Calculated properties

According to PBEsol, NaCl-type indium monophosphide has a c44 of 28.91 GPa.

As measured, FeF2 (P42/mnm) has a volume of 12.16 Å³/atom (diffraction). At the PBE level, rutile iron difluoride shows a cell volume per atom of 12.5 Å^3/atom.

According to PET-OMat-S (machine-learned potential), rhombohedral In₂CoNiBi₂ (R3m, #160) has a lowest optical-branch frequency at the BZ center (negative for an imaginary mode) of 61.67 1/cm.

When NbN (hexagonal epsilon, P63/mmc) is measured, the shear modulus is 201 GPa (ceramic, 300 K, ultrasonic measurements). When NbN (ε, hexagonal, P63/mmc) is measured, the Young's modulus is 480 GPa. According to r2SCAN, NbN (I41md) has a G_VRH of 244.9 GPa, an E_VRH of 589.4 GPa, a c11 of 726.5 GPa, a c12 of 151.2 GPa and a c13 of 145.9 GPa.

At the LDA level, RuCoAs (P4/nmm) shows a density of states within about 0.2 eV of the Fermi energy of 1.392 states/eV per atom, a spin polarization ratio near the Fermi energy of -5.63 % and a maximum atom-resolved spin moment of 0.360 Bohr magnetons.

At the PBEsol level, hexagonal TiNbCo₆ (P6̄m2, #187) ([0001], [11̄00] shear strain component = +1.5%) shows a calculated band-gap energy of 0.00 eV.

According to PBEsol, niobium gallium carbide MAX phase has a density of states within about 0.2 eV of the Fermi energy of 0.438 states/eV per atom.

According to r2SCAN, trigonal AuCuSn₂ (P3m1, #156) (-2.4% biaxial strain parallel to (0001)) has a perpendicular strain ε_⊥ along the (0001) normal of 1.778 %.

At the PBE level, tetragonal CsHf₂P₂ (I4/mmm, #139) shows a cell volume per atom of 30.1 Å^3/atom.

At the PBE level, triclinic La₂NiSiO₆ (P1̄, #2) shows a lattice parameter a of 5.406 Å, a b of 5.412 Å, a cell length c of 5.438 Å, a mass per unit volume of 6.737 g/cm3 and an average nearest-neighbor distance of 1.961 Å.

According to PBEsol, rhombohedral Li₂NbBiO₆ (R3, #146) (-0.5% biaxial strain parallel to (0001)) has a lattice parameter a of 5.319 Å, a cell length c of 14.32 Å, a mass per unit volume of 5.847 g/cm3, an average nearest-neighbor distance of 2.011 Å, a minimum first-shell coordination distance d_min of Bi of 2.066 Å and a maximum first-shell Bi–neighbour separation r_max of 2.197 Å.

At the PBE+D3(BJ) level, ZnSnS3 (P3m1) (started as Cm) shows an energy relative to the P3m1 phase of 0.00 meV/atom.